Simulation summary

BIBO (BiB3O6) by r2SCAN, Reuss's bound, as under hydrostatic pressure -> bulk modulus 28 GPa [measured: bulk modulus = 38 GPa (high-pressure powder XRD)]
rock-salt BaS (Fm-3m), on the r2SCAN+rVV10 structure by G0W0@r2SCAN -> computed band gap 3.87 eV [measured: band gap = 3.81 eV (NaCl structure, 2 K, indirect, X-Gamma)]
NaCl-type PrAs by SCAN -> lattice constant a 6.078 Å [measured: a = 6.009 Å (NaCl type)]
GdFe3(BO3)4 (R32, no. 155) by PBE0 (remark: in its own antiferromagnetic order) -> magnetic moment 0.00 μB/atom
SrFe2As2 (I4/mmm, no. 139) by revPBE -> volume 19.6 Å³/atom [measured: volume = 19.04 Å³/atom (diffraction)]
Be2SiO4 (R-3, no. 148) by PBEsol (remark: of the electrons alone, at long wavelengths) -> refractive index 1.71, birefringence 0.0152 [measured: refractive index = 1.65 (phenacite, at 589 nm, birefringent), size of the birefringence = 0.016 (phenakite, single crystal, at 589 nm)]
AlN (F-43m, no. 216) by MS2 -> volume 10.4 Å³/atom [measured: AlN (P63mc): volume = 10.43 Å³/atom (diffraction)]
Rb2TeI6 (Fm-3m, no. 225) by revTPSS -> volume 45.5 Å³/atom
ReB4 (P63/mmc, no. 194) by PBE0 -> elastic constant C33 1108 GPa, elastic constant C44 211 GPa, elastic constant C66 255 GPa
BaCu2GeS4 (P3121, no. 152) by PBE -> formation energy -0.83 eV/atom
Ba2BiInSe5 (Cmc21, no. 36) by r2SCAN+D4 -> computed least direct gap 1.69 eV
ZnWO4 (P2/c) by BLYP (remark: the highest polar mode's) -> TO phonon at Γ 807 cm⁻¹